Formula, Space group, measured, Theory, Remark, E_f [eV per atom]
ZnSc2S4, Fd-3m, -, LDA, -, -1.68
alpha-Cd3As2, #142, "formation enthalpy -41.84 kJ/mol (tetragonal, 298 K)", vdW-DF-cx, -, -0.03
orthorhombic Co2Si, -, "formation enthalpy -27.6 kcal/mol (Co2Si type, orthorhombic)", revPBE, -, -0.41
orthorhombic GaNdO3, -, -, HSEsol, -, -2.87
rock-salt YbSe, Fm-3m, formation enthalpy -443.9 kJ/mol (298 K), r2SCAN+D4, -, -2.29
Na3WO4Cl, P4/nmm, -, LAK, -, -2.38
monazite-type EuPO4, -, "formation enthalpy -1870 kJ/mol (powder, 298 K, oxide melt solution calorimetry)", HSE06, -, -2.86
rock salt SnTe, -, formation enthalpy -61.3 kJ/mol (298 K), revPBE, -, -0.28
CrC6O6, Pnma, -, rev-vdW-DF2, -, -0.78
chalcopyrite SnZnP2, #122, formation enthalpy -86.6 kJ/mol, vdW-DF-cx, -, -0.17
Li2WO3(TeO3), P21/c, -, "HSE06, corrected for spin-orbit coupling", -, -1.86
BaB6, #221, formation enthalpy -0.493 eV/atom (298 K), r2SCAN-L, -, -0.49
cubic TiCaO3, #221, TiCaO3 (Pnma): formation enthalpy -397.4 kcal/mol, r²SCAN, -, -3.38
Rh2GdSi2, #139, -, vdW-DF3-opt2, -, -1.10
Al5Er3O12 garnet, -, -, PBE0, -, -3.46
Mo2K2O7, #2, -, RPBE, it relaxed far from the starting structure, -2.02